Calculated properties

LaBiMn2O6 (lanthanum bismuth manganese oxide) (No. 146)
functional: PBE
density: 7.46 g/cm³
energy above competing phases: 68 meV/atom
cohesive energy: 5.33 eV/atom
states at Fermi level: 0.12 per eV per atom

Na3BiZnS4 (R3m)
functional: r²SCAN
formation energy: -0.97 eV/atom

Ta8HgSe (tantalum mercury selenide) (No. 129)
functional: r2SCAN+rVV10
magnetic moment: 0.00 μB/atom

Cs3 I1 Se1 (No. 62)
functional: r2SCAN+rVV10
formation energy: -1.41 eV/atom

thallium tungstate (Tl2WO4) (No. 12)
functional: PBE
theoretical least direct gap: 3.51 eV

A15 Zr3Sn (Pm-3n)
functional: r²SCAN
bulk modulus: 106 GPa

CeThN2 (cerium thorium nitride) (No. 129)
functional: r²SCAN
magnetic moment: 0.20 μB/atom

Fe3Cl8 (iron chloride) (No. 147)
functional: r2SCAN+U+rVV10
density: 2.57 g/cm³
energy above competing phases: 66 meV/atom

Cs2KSb (cesium potassium antimonide) (No. 216)
functional: r2SCAN with spin-orbit coupling
spin splitting at the valence edge in r2SCAN: 3 meV
Rashba coefficient of the valence edge in r2SCAN: 0.14 eV Å
spin splitting at the conduction edge in r2SCAN: 0.000 meV
Rashba coefficient of the conduction edge in r2SCAN: 0.00 eV Å
valley splitting of the valence edge in r2SCAN: 0.000 meV

LaAlTiO5 (lanthanum aluminum titanium oxide) (No. 12)
functional: HSE06
theoretical least direct gap: 3.74 eV

PbMn15O16 (lead manganese oxide) (No. 121)
functional: r2SCAN+U
magnetic moment: 0.16 μB/atom

Lu4Ir7Ge4B2 (I4/mmm)
functional: PBE
density: 14.01 g/cm³
energy above competing phases: 107 meV/atom
cohesive energy: 6.31 eV/atom
states at Fermi level: 0.39 per eV per atom

Cs2MgBr4 (P21/m)
functional: r²SCAN
formation energy: -1.93 eV/atom

Rb-Mg-Hg-Bi compound Rb3Mg2HgBi3 (No. 67)
functional: r2SCAN+rVV10
formation energy: -0.51 eV/atom

Cs-Pd-Pt compound Cs6PdPt2 (No. 71)
functional: PBE
volume: 48.1 Å³/atom

F2 I2 Ti1 (No. 146)
functional: HSE06
theoretical band gap: 1.96 eV

Rb2PtCl5 (P4/mmm)
functional: HSEsol
volume: 30.0 Å³/atom

RbZnSb2 (rubidium zinc antimonide) (No. 129)
functional: r2SCAN+rVV10
magnetic moment: 0.00 μB/atom

CoMnSe2 (cobalt manganese selenide) (No. 164)
functional: r2SCAN+rVV10
formation energy: -0.55 eV/atom

B2 O7 Si2 (No. 183)
functional: r²SCAN
density: 1.33 g/cm³
energy above competing phases: 33 meV/atom
cohesive energy: 6.55 eV/atom

Y3Sc5O12 (Pm)
functional: r²SCAN
formation energy: -3.82 eV/atom

CuBr (P-43n)
functional: r2SCAN+D4
formation energy: -0.19 eV/atom
expt.: CuBr (zincblende, F-43m): formation enthalpy = -105 kJ/mol (298 K)

LuCuS2 (lutetium copper sulfide) (No. 62)
functional: r²SCAN
volume: 19.7 Å³/atom
expt.: volume = 20.06 Å³/atom (diffraction)

beryllium silicon nitride (BeSiN2) (No. 115)
functional: AFQMC on cohesion (against r2SCAN)
correction by AFQMC to the cohesive energy: -0.01 eV per atom

K2HfTe3 (potassium hafnium telluride) (No. 36)
functional: PBE
formation energy: -0.98 eV/atom

B2 C4 S1 Si3 (No. 119)
functional: HSE06
theoretical least direct gap: 2.60 eV

CsInSnCl6 (P21)
functional: HSEsol
magnetic moment: 0.00 μB/atom

cobalt(II) bromide (CoBr2) (No. 58)
functional: r2SCAN+U
formation energy: -0.63 eV/atom
expt.: CoBr2 (P-3m1): formation enthalpy = -221 kJ/mol, or -0.7635 eV/atom (298 K)

Ba1 Br1 O2 Tl1 (No. 12)
functional: HSE06
volume: 25.5 Å³/atom

sodium selenate (Na2SeO4) (No. 122)
functional: PBE
formation energy: -1.34 eV/atom
expt.: Na2SeO4 (Fddd): formation enthalpy = -258 kcal/mol (298 K)

TiB2 (Cmmm)
functional: r²SCAN
density: 4.55 g/cm³
energy above competing phases: 21 meV/atom
cohesive energy: 6.78 eV/atom
states at Fermi level: 0.06 per eV per atom
expt.: TiB2 (P6/mmm): density = 4.51 g/cm³ (fibre), cohesive energy = 1860 kJ/mol, or 6.426 eV per atom

Mn5Co2GaC (manganese cobalt gallium carbide) (No. 107)
functional: r²SCAN
largest atomic moment: 3.65 μB
magnetisation: 0.63 T
size of the spin polarisation at Fermi level: 39 %
lead of parallel spins over the best other order: -50.6 meV per magnetic atom